rVV10 gives WTiMo2S8 (P-6m2, #187) a D(E) averaged from about 0.4 eV below to about 0.4 eV above E_F of 0.164 states/eV per atom, a shear modulus (VRH average) of 30.93 GPa, a Young's modulus E in the Hill approximation of 78.27 GPa, an elastic constant C11 of 193.1 GPa, an elastic constant C12 of 56.89 GPa and an elastic constant C13 of 12.69 GPa. r2SCAN-L gives WP (I41md) a formation energy per atom of -0.32 eV per atom. DFT-PBEsol predicts that Zr2InS4 (P2/m, #10) has a calculated energy band gap of 0.00 eV. PET-OMat-S (machine-learned potential) predicts that AgAuIn4 (P4/mmm, #123) has a bulk modulus B_0 of 46 GPa. PET-MAD-S 1.6 (machine-learned potential) predicts that InAl5P4As2 (P3m1, #156) has a formation energy per atom of -0.62 eV per atom. PET-OMat-S (machine-learned potential) gives YRuCu (Imma, #74) (ε_biax = +2% in the (001) plane) a lowest optical phonon frequency at Γ (imaginary shown as negative) of 100.3 cm⁻¹. DFT-PBEsol gives Ga2Al2NSb3 (Cm, #8) a cell volume per atom of 23.1 Å³/atom. mTASK gives Au3TaTe4 (P-43m) (on the lattice of Ag3TaTe4) a calculated smallest direct gap of 1.871 eV. DFT (r2SCAN) gives Mo3AsP2 (R32, #155) a formation energy per atom of -0.54 eV per atom. PBEsol+DMFT gives TaNb2AlB8 (P6/mmm) a largest paramagnetic-state d-shell local moment at long times of 0.117 μ_B, a maximum equal-time d-shell moment of 1.677 μ_B and a quasiparticle mass enhancement of 1.046. r2SCAN+D3(BJ)-ATM gives Na3AgCl3Br (Pm-3m, #221) (remark: doubtful) a harmonic mean of the directional hole effective masses of 0.802 m0. DFT-PBEsol gives hcp aluminum (P63/mmc, #194) (shear strain of +1.2% between the [1-100] and [0001] directions) a lowest optical phonon frequency at Γ (imaginary shown as negative) of 145.5 cm⁻¹. DFT (r2SCAN) gives In4As2PSb (I-4, #82) (ε_biax = -1% in the (001) plane) a cell volume per atom of 29.1 Å³/atom. hybrid DFT (HSE06) gives AgGeSb (P63mc, #186) a calculated energy band gap of 0.00 eV. hybrid DFT (HSE06) predicts that Nb5Fe (Cmmm, #65) (remark: without LO-TO splitting) has an ω_max(Γ) of 249 cm⁻¹. MS1 gives NiAgCu3 (Imm2) a calculated energy band gap of 0.00 eV. DFT (r2SCAN) predicts that 33R-SiC (R3m) (+3% biaxial strain in the (0001) plane) has a cell volume per atom of 10.9 Å³/atom. When unstrained SiC (P3m1) is measured, the volume is 10.34 Å³/atom (diffraction). DFT (r2SCAN) predicts that MoCu2Ni (P4/mmm, #123) (remark: doubtful: a missing or small moment may come from starting with too little spin, or none) has a lowest optical phonon frequency at Γ (imaginary shown as negative) of 84.50 cm⁻¹. revPBE0+SOC predicts that Cd2Hg2STe3 (R3m) has a calculated smallest direct gap of 0.357 eV. hybrid DFT (HSE06) predicts that Pb2SnSTeSe (Imm2, #44) has a cell volume per atom of 29.8 Å³/atom. DFT (r2SCAN) predicts that Ba2LuPO6 (Fm-3m, #225) has a formation energy per atom of -3.02 eV per atom. DFT-PBEsol predicts that LaY2Sn (P4mm) (remark: without LO-TO splitting) has an ω_max(Γ) of 148 cm⁻¹. hybrid DFT (HSE06) gives high-pressure clinoenstatite (magnesium metasilicate) (4 GPa) a cell volume per atom of 9.8 Å³/atom. As measured, MgSiO3 (Pbca) at ambient pressure has a volume of 10.39 Å³/atom (diffraction). hybrid DFT (HSE06) predicts that Ta3Ag (Pm-3n, #223) has a calculated energy band gap of 0.00 eV.